Simulation summary

Q: What does HSE06@PBE give for CuPt-ordered InP0.5As0.5(11-20) surface (8.5 Å film)?
A: The theoretical band gap is 1.60 eV.

Q: What does HSE06@PBE give for monoclinic InAlO3(010) surface (Cc) (9.2 Å film)?
A: The theoretical band gap is 3.68 eV.

Q: What does PBE give for a (10-10)-oriented film of CrSb (about 10 Å thick, with As for the outermost Sb)?
A: The theoretical band gap is 0.00 eV.

Task: estimate the HSE06@PBE result for a (110)-oriented film of ZnSe (about 10 Å thick, with O for the outermost Se).
Answer: theoretical band gap 1.37 eV

Q: What does HSE06 give for antiferrodistortive SrTiO3?
A: The theoretical band gap is 3.32 eV.
As measured, it has a band gap of 3.26 eV (perovskite, single crystal, 3 K, optical absorption).

Q: What does LDA give for orthorhombic GeSi4C(010) surface (Imm2) (3.6 Å film)?
A: The theoretical band gap is 0.00 eV.

Q: What does PBEsol give for the (11-20) surface of HgCd (R-3m) (14.2 Å film)?
A: The theoretical band gap is 0.00 eV.

Q: What does PW91 give for the (110) surface of zinc-blende SiGe (F-43m) (9.8 Å film, hydrogen-capped)?
A: The theoretical band gap is 1.10 eV.
Experiment gives Si0.5Ge0.5 (alloy, amorphous) an optical gap of 1.43 eV (film, hydrogenated a-Si,Ge:H, about 50 at.% Ge, magnetron sputtered, Tauc plot).

Q: What does r²SCAN give for orthorhombic HfSnO4(010) surface (Pnc2) (4.9 Å film)?
A: The theoretical band gap is 2.81 eV.

Q: What does PBEsol give for orthorhombic TiVO4(100) surface (Pmn2_1) (7.4 Å film)?
A: The theoretical band gap is 0.00 eV.

Q: What does BLYP give for delta′-Ti2N(001) surface (I4_1/amd) (8.9 Å film)?
A: The theoretical band gap is 0.00 eV.

Q: What does PBE+D3(BJ) give for Rb2SeBr3Cl3 (R-3m)?
A: The theoretical band gap is 1.97 eV.

Q: What does PW91 give for diamond cubic Si(111) surface (Fd-3m) (6.3 Å film, hydrogen-capped)?
A: The theoretical band gap is 1.45 eV.
Experiment gives bulk Si (diamond, Fd-3m) a band gap of 1.14 eV (298 K).

Q: What does HSE06@PBE give for trigonal ordered Ga0.5Al0.5As (P3m1)?
A: The theoretical band gap is 1.50 eV.

Q: What does HSE06@PBE give for a free-standing 2D crystal of rhombohedral BiSbSe2Te (R3m) (1 layer)?
A: The theoretical band gap is 1.39 eV.
When bulk BiSbSe2Te (tetradymite solid solution, R-3m) is measured, the band gap is 0.3 eV (77 K, scanning tunneling spectroscopy).

Task: estimate the PBE result for tetragonal LiBeP(100) surface (P4/nmm) (7.2 Å film).
Answer: theoretical band gap 1.57 eV

Task: estimate the PBEsol result for monoclinic YSc2In2N5(110) surface (C2/m) (9.4 Å film).
Answer: theoretical band gap 0.65 eV

Q: What does HSE06@PBE give for trigonal Ga6P5N (P31m)?
A: The theoretical band gap is 1.31 eV.

Q: What does HSEsol give for cubic ordered ZnSe0.25S0.75 (P-43m)?
A: The theoretical band gap is 2.76 eV.

Q: What does PBEsol give for monoclinic ordered Sc0.8Al0.2N (C2/m) (remark: doubtful: so small a gap may close between the k-points)?
A: The theoretical band gap is 0.02 eV.

Task: estimate the HSE06@PBE result for orthorhombic ordered W0.5Mo0.5Se2 (Pmmn).
Answer: theoretical band gap 1.34 eV
In the lab, W0.5Mo0.5Se2 (monolayer, P63/mmc) shows an optical gap of 1.57 eV (monolayer, 300 K, photoluminescence).

Q: What does PBEsol give for the (11-20) surface of CdZn4S5 (R3m) (3.8 Å film)?
A: The theoretical band gap is 2.72 eV.
Experiment gives CdZn4S5 (alloy, F-43m) a band gap of 3.25 eV (film, 190 nm, optical absorption).

Q: What does revPBE give for Ti2PdZn (P4/mmm)?
A: The theoretical band gap is 0.00 eV.

Q: What does PBEsol give for HfTaZr2Fe8 (P3m1)?
A: The theoretical band gap is 0.00 eV.

Q: What does HSE06@PBE give for the (11-20) surface of CuPt-ordered InGaP2 (R3m) (8.1 Å film)?
A: The theoretical band gap is 2.04 eV.
Measurements on bulk Ga0.5In0.5P (CuPt-ordered, R3m) find a band gap of 1.85 eV (298 K, ordered alloy, smallest gap observed).

Task: estimate the HSE06 result for trigonal Ga2AlAs3 (P3m1).
Answer: theoretical band gap 1.36 eV

Q: What does PBE0@PBE give for monoclinic YTaO4(010) surface (P2/c) (10.7 Å film)?
A: The theoretical band gap is 6.92 eV.
Experiment gives YTaO4 (P2/c) an optical gap of 5.1 eV (at an unstated temperature, from absorption and luminescence, on a powder).

Task: estimate the LDA result for monoclinic ordered In0.75Ga0.25Se0.75S0.25 (Cm).
Answer: theoretical band gap 0.32 eV

Q: What does PBEsol give for orthorhombic Ti2HfCN2 (Immm)?
A: The theoretical band gap is 0.00 eV.

Q: What does HSE06 give for zinc-blende AlP(110) surface (7.8 Å film)?
A: The theoretical band gap is 2.17 eV.
When bulk AlP (sphalerite, F-43m) is measured, the band gap is 2.5 eV (298 K).

Q: What does HSE06 give for chalcopyrite-type CuPN2(110) surface (9.3 Å film)?
A: The theoretical band gap is 3.00 eV.

Q: What does PBE give for B32 LiCd(111) surface (3.9 Å film)?
A: The theoretical band gap is 0.00 eV.